{"formula": "Ti6CN5", "sg": "P2/m", "case": "+3% [010] uniaxial strain", "xc": "MACE-MPA-0 (machine-learned potential)", "volume [Å³ per atom]": 9.8}
{"formula": "SrCaNb2O6", "sg": "Imm2", "xc": "SevenNet-l3i5 (machine-learned potential)", "remark": "without LO-TO splitting", "top optical phonon [cm⁻¹]": 608}
{"formula": "MnFeAs", "sg": "P-62m", "case": "+1.5% biaxial strain in the (10-10) plane", "xc": "DFT-PBE", "lattice constant c [Å]": 3.392, "density [g/cm³]": 7.717, "mean distance to the nearest neighbour [Å]": 2.435, "shortest distance from As to its first shell of neighbours [Å]": 2.367, "longest distance from As to its first shell of neighbours [Å]": 2.600, "strain normal to the (10-10) plane [%]": -1.397, "experiment": "unstrained MnFeAs (P-62m): a = 6.263, c = 3.544 Å (diffraction)"}
{"formula": "MoSi2-type Au2Al", "case": "-1% [001] uniaxial strain", "xc": "PET-OMat-S (machine-learned potential)", "lowest optical phonon at the zone centre (negative if imaginary) [cm⁻¹]": 78.88}
{"formula": "TaReS2Se2", "sg": "P3m1", "xc": "DFT-r2SCAN", "density of states within about 0.2 eV of the Fermi level [states/eV per atom]": 0.682}
{"formula": "SiO2", "sg": "P6222", "case": "+2% biaxial strain in the (11-20) plane, other dimensions held", "xc": "DFT-PBE", "mean electron mass [electron masses]": 0.50, "experiment": "SiO2 (amorphous): electron mass = 0.5 m_e (film, tunnelling effective mass, thermally grown thin oxide, Fowler-Nordheim tunnelling)"}
{"formula": "bismuth telluride (Bi2Te3)", "sg": "R-3m", "xc": "MACE-MPA-0+D3(BJ) (machine-learned potential)", "shear modulus (Hill average) [GPa]": 18.29, "Young's modulus (Hill average) [GPa]": 47.61, "elastic constant C11 [GPa]": 68.95, "elastic constant C12 [GPa]": 23.73, "elastic constant C13 [GPa]": 30.84, "elastic constant C33 [GPa]": 52.44, "experiment": "shear modulus = 18 GPa (polycrystal, 300 K, resonant ultrasound), Young's modulus = 32 GPa, C11 = 68.47 GPa (single crystal, 300 K), C12 = 21.77 GPa (single crystal, 300 K), C13 = 27.04 GPa (single crystal, 300 K), C33 = 52 GPa (Brillouin scattering near the c axis)"}
{"formula": "ceria (CeO2)", "sg": "I4_1/amd", "xc": "DFT-PBEsol", "remark": "without LO-TO splitting", "top optical phonon [cm⁻¹]": 474, "experiment": "CeO2 (cubic fluorite, Fm-3m): highest zone-centre phonon = 464 cm⁻¹ (ceramic, 300 K, Raman scattering)"}
{"formula": "LaYAl2O6", "sg": "R32", "xc": "SevenNet-l3i5+D3(BJ) (machine-learned potential)", "volume [Å³ per atom]": 10.6}
{"formula": "HfSi", "sg": "Cmmm", "case": "on the lattice of TiSi", "xc": "DFT-r2SCAN", "lowest optical phonon at the zone centre (negative if imaginary) [cm⁻¹]": 170.2}
{"formula": "In2AgCu", "sg": "P-6m2", "xc": "DFT-PBE", "density of states within about 0.2 eV of the Fermi level [states/eV per atom]": 0.352, "mean Fermi velocity [10⁵ m/s]": 9.957}
{"formula": "TiTaC2", "sg": "R-3m", "xc": "PET-OMat-S (machine-learned potential)", "energy of formation [eV per atom]": -0.79}
{"formula": "BaTiTe2H2", "sg": "Pmm2", "case": "+2.25% biaxial strain in the (100) plane, other dimensions held", "xc": "DFT-PBE", "energy relative to the unstrained cell [meV/atom]": 8.443, "mean in-plane stress, positive in tension [GPa]": 2.867}
{"formula": "Ti2CuAl", "sg": "Cmmm", "case": "P = 4 GPa", "xc": "DFT-PBEsol", "density of states within about 0.2 eV of the Fermi level [states/eV per atom]": 1.013, "mean Fermi velocity [10⁵ m/s]": 3.086}
{"formula": "calcite-type cadmium carbonate", "case": "biaxially strained by +0.75% in the (10-10) plane", "xc": "DFT-PBEsol", "remark": "doubtful", "hole mass (harmonic mean over directions) [m_e]": 1.657}
{"formula": "Sn4S5Se3", "sg": "Cm", "xc": "DFT-PBEsol", "shortest distance from Sn to its first shell of neighbours [Å]": 2.575, "longest distance from Sn to its first shell of neighbours [Å]": 2.706}
{"formula": "strontium digallide (SrGa2)", "sg": "P6/mmm", "xc": "TPSS", "density of states within about 0.2 eV of the Fermi level [states/eV per atom]": 0.450, "mean Fermi velocity [10⁵ m/s]": 5.391}
{"formula": "TaNbN2", "sg": "P-6m2", "xc": "PET-OMat-S (machine-learned potential)", "bulk modulus [GPa]": 329}
{"formula": "fluorite-type cobalt disilicide", "case": "(001) plane strained biaxially by +2%, remaining dimensions unchanged", "xc": "DFT-PBEsol", "density of states within about 0.2 eV of the Fermi level [states/eV per atom]": 0.358, "mean Fermi velocity [10⁵ m/s]": 7.245, "energy relative to the unstrained cell [meV/atom]": 12.42, "mean in-plane stress, positive in tension [GPa]": 7.670}
{"formula": "cubic strontium titanate", "sg": "Pm-3m", "case": "uniaxially strained by +3% along [111], zero transverse strain", "xc": "DFT-PBEsol", "mean electron mass [electron masses]": 0.56, "experiment": "SrTiO3 (Pm-3m): electron mass = 1.5 mₑ (a cyclotron mass, at a low temperature, by quantum oscillations, on electron-doped single crystals)"}
{"formula": "ScAlN2", "sg": "P4/mmm", "xc": "PBE0", "calculated smallest direct gap [eV]": 2.567}
{"formula": "CaAgP", "sg": "P-62m", "case": "+1.5% uniaxial strain along [0001]", "xc": "DFT-PBE", "volume [Å³ per atom]": 20.3, "experiment": "unstrained CaAgP (P-62m): volume = 19.93 Å³/atom (diffraction)"}
{"formula": "CdZnCl4", "case": "sheet, +1.2% biaxial strain in its plane", "xc": "DFT (LDA)", "mean electron mass [electron masses]": 0.42}
{"formula": "LiMnPO4", "sg": "R-3", "xc": "DFT-HSE06", "remark": "not the ground state", "net moment [μB per atom]": 0.71}
{"formula": "WVS4", "sg": "P-3m1", "xc": "optB86b-vdW", "net moment [μB per atom]": 0.12}
{"formula": "Pb2SSe", "sg": "P4/mmm", "case": "P = 3 GPa", "xc": "HSEsol", "calculated smallest direct gap [eV]": 0.479, "experiment": "PbS0.5Se0.5 (alloy, Fm-3m) at ambient pressure: band gap = 0.33 eV (300 K)"}
{"formula": "sodium lanthanum titanate (NaLaTi2O6)", "sg": "P4/mmm", "case": "shear strain of +3.6% between the [100] and [001] directions", "xc": "DFT-PBE", "energy relative to the unstrained cell [meV/atom]": 3.937, "shear stress [GPa]": 2.940}
{"formula": "HfWN2", "sg": "P-6m2", "case": "at 4 GPa", "xc": "SevenNet-0 (machine-learned potential)", "volume [Å³ per atom]": 10.2}
{"formula": "VSeTe", "case": "sheet, +1% uniaxial strain along a shortest lattice vector", "xc": "DFT-PBE", "ionization potential [eV]": 5.25}
{"formula": "rhombohedral lanthanum oxyfluoride", "xc": "HSE06@PBE", "calculated smallest direct gap [eV]": 6.644}
{"formula": "CuZn3O4", "sg": "P3m1", "xc": "DFT-PBEsol", "density [g/cm³]": 5.754, "mean distance to the nearest neighbour [Å]": 1.955, "lattice constant a [Å]": 3.215, "lattice constant c [Å]": 10.44, "mean distance from the Cu site to its 4 nearest neighbours [Å]": 1.959}
{"formula": "AlIn3O6", "sg": "R3", "xc": "MACE-MPA-0 (machine-learned potential)", "elastic constant C44 [GPa]": 71.91, "Poisson's ratio (Hill average)": 0.301, "longitudinal speed of sound in a polycrystal [km/s]": 6.383, "transverse speed of sound in a polycrystal [km/s]": 3.403, "elastic Debye temperature [K]": 495.8}